Computed values

formula	symmetry	case	experiment	functional	remark	result
Lu2Sc2SiBiTe2	R-3m	-	-	r²SCAN	-	shear modulus 41 GPa; Young's modulus 102 GPa
Ag2Ti2VO10P	Pna2_1	-	-	r2SCAN+rVV10	-	volume 13.1 Å³ per atom
ordered Hf0.5Zr0.5Os	Fm-3m	(3 3 1) slab	-	r²SCAN	-	surface energy 2.89 J/m²
InPt3Fe9LaSrSb36	P3	(20-21) slab, spin-restricted	-	r²SCAN	may be polar	surface energy 0.90 J/m²
HfSc3N4	Pm-3m	-	-	r²SCAN	-	formation energy -2.18 eV per atom
Zn2Cu4Ca	Pnma	-	-	r²SCAN	-	density 6.82 g/cm³; cohesive energy 3.09 eV/atom; states at Fermi level 0.353 per eV per atom
Ga12Sc7Y9La3SbO48	R3	-	-	r²SCAN	-	calculated band gap 1.93 eV
BeSm2O4	Pna2_1	-	-	PBEsol	-	density 7.73 g/cm³
Ni2LuB2C	I4/mmm	-	-	r²SCAN	-	net magnetic moment 0.00 μB per atom
PbTl2Rb2O6	C2/m	-	-	r²SCAN	-	formation energy -1.12 eV per atom
YOBr	P4/nmm	-	-	HSE06	-	calculated least direct gap 5.77 eV
Re3TaTi2	P-3m1	-	-	r²SCAN	-	formation energy -0.49 eV per atom
Ca2TeBr2	R3m	-	-	HSE06+D3	-	volume 30.9 Å³ per atom
MoO3-II	-	-	MoO3 (orthorhombic alpha-MoO3, Pnma): smallest direct gap 3.2 eV (nanostructure, diffuse reflectance spectroscopy)	HSE06	-	calculated least direct gap 4.26 eV
Ru5Zr3SiSb2	P3m1	-	-	r²SCAN	-	formation energy -0.73 eV per atom
Pd3CuO4	Cmmm	temperature: 300	-	HSE06	-	share of the heat-carrying phonons' scattering that is by four-phonon collisions at 300 K by the Boltzmann equation in HSE06 6.4 %; free path beyond which half of the heat is carried at 300 K by the Boltzmann equation in HSE06 205.1 nm; rise in the lattice thermal conductivity in HSE06 at 300 K with one isotope of each element 11.0 %
rock-salt ZnO	Fm-3m	-	ZnO (wurtzite, P63mc): electronic permittivity 3.75	r²SCAN	-	electronic permittivity by r2SCAN 4.76
Mo2Ta	I4/mmm	spin-orbit: if heavy	-	the Boltzmann equation for a metal (r2SCAN, scaled by Ziman's formula, with PBEsol's spin-orbit correction)	-	phonon-limited resistivity at 77 K by Ziman's formula in r2SCAN, with any correction for spin-orbit coupling 0.52 μΩ cm
RuMg2O4	Fd-3m	(1 0 0) slab	-	r²SCAN	-	work function 5.60 eV
zinc-blende BAs	-	-	band gap 1.83 eV (zincblende, single crystal, UV-Vis transmission)	evGW0	-	calculated band gap 2.09 eV
Sr2PbTiO6	P21/c	-	-	r²SCAN	-	density 6.59 g/cm³; energy above competing phases 33 meV/atom; cohesive energy 5.47 eV/atom
Sc3BN	R-3m	-	-	r²SCAN	-	shear modulus 65 GPa; Young's modulus 163 GPa
Pr5BaP4	R-3m	-	-	r2SCAN+rVV10	4f levels left out	calculated band gap 0.00 eV
NF3	I-43m	(3 2 1) slab	-	r2SCAN+rVV10	-	surface energy 0.05 J/m²
SnBi3Ba4O12	Im-3m	-	-	r²SCAN	-	density 7.70 g/cm³; energy above competing phases 27 meV/atom; cohesive energy 4.70 eV/atom; states at Fermi level 0.12 per eV per atom
Au3PdSb4	P-3m1	-	-	r2SCAN with the coupling to phonons	-	Sommerfeld coefficient γ in r2SCAN 10.51 mJ/(mol K²)
AlCaB3O7	P3m1	-	-	r²SCAN	-	shear modulus 100 GPa; Young's modulus 250 GPa
SnAl2HgAs4	I-42m	-	-	HSE06	-	volume 25.4 Å³ per atom
Zn4SbAsI2	I-42m	temperature: 900, bands: hse06, doping: 19	-	r2SCAN's bands fitted to HSE06's (with spin-orbit coupling)	-	band gap of the bands used, in HSE06 with spin-orbit coupling, negative for an overlap 1.98 eV
AlBe2LiS4	I-4	temperature: 300	-	r²SCAN	-	lattice thermal conductivity in its best direction at 300 K by the Boltzmann equation in r2SCAN 39.32 W/(m K); mean lattice thermal conductivity with one isotope of each element at 300 K by the Boltzmann equation in r2SCAN 38.79 W/(m K); share of the heat-carrying phonons' scattering that is by four-phonon collisions at 300 K by the Boltzmann equation in r2SCAN 5.5 %; free path beyond which half of the heat is carried at 300 K by the Boltzmann equation in r2SCAN 143.3 nm; lattice thermal conductivity along a at 300 K by the Boltzmann equation in r2SCAN 39.32 W/(m K); lattice thermal conductivity along b at 300 K by the Boltzmann equation in r2SCAN 39.32 W/(m K)
scheelite-type ReAgO4	-	-	-	r²SCAN	-	electronic permittivity by r2SCAN 4.52
Pa2Fe3Co	Pmna	-	-	r²SCAN	-	width of the hyperbolic range of photon energy 0.00 eV; chroma C* 1; lightness L* 82; redness a* 1; yellowness b* 0.0; least plasma energy over polarisations 1.86 eV